First-principles data

Within optB88-vdW, tetragonal Sc6CuAuAl4 [I4/mmm, #139] is found to have a calculated VBM–CBM gap of 0.0 eV.
Within DFT-PBEsol, tetragonal scheelite lutetium niobate (ε_biax = +0.8% in the (001) plane) is found to have a cell volume per atom of 12 Å³ per atom.
Within DFT-PBEsol, Na4CuBr5 [R3m] is found to have a direction-averaged hole mass m_h (harmonic mean) of 1.256 m₀.
tetragonal CoAu4Mg3 [I4/mmm, #139] was studied in DFT (LDA), where its N(E) within ~0.2 eV of E_F equals 0.715 states/eV per atom, its spin polarization P close to the Fermi level equals -58.86 % and its maximum site-projected spin moment equals 1.533 μ_B.
Within BLYP, orthorhombic ordered Mg0.4Zn0.6O [Imm2, #44] (under biaxial strain of -4.5% in the (001) plane, other dimensions fixed) (remark: doubtful) is found to have a direction-averaged hole mass m_h (harmonic mean) of 0.908 m₀.
orthorhombic CuIrNiAl [Pmmm, #47] was studied in DFT-r2SCAN, where its transverse wave speed c_T in a polycrystalline solid equals 2.768 km s⁻¹ and its elastic-constant Debye temperature T_D equals 399.5 K.
Within DFT-PBEsol, orthorhombic Bi (bismuth) [Pnma, #62] (under 6 GPa pressure) is found to have a cell volume per atom of 28 Å³ per atom. In experiments on Bi (R-3m) at ambient pressure, the volume is 34.99 Å³/atom (4 K, diffraction).
Within DFT-r2SCAN, CsScMnI6 [P312] is found to have an E_form of -1.5 eV per atom.
Within DFT-PBEsol, tetragonal Sc2HfZrRh12 [I4/mmm, #139] is found to have a N(E) within ~0.4 eV of E_F of 0.949 states/eV per atom.
Within DFT-HSE06, tetragonal W2NbAl5 [I4/mmm, #139] is found to have a N(E) within ~0.2 eV of E_F of 0.377 states/eV per atom.
rhombohedral Mg2Sc3AlO8 [R-3m, #166] was studied in DFT-r2SCAN (remark: doubtful), where its direction-averaged hole mass m_h (harmonic mean) equals 1.189 m₀.
Sn2Ge3Se2Te3 [Imm2] was studied in DFT-HSE06, where its calculated VBM–CBM gap equals 0.2 eV.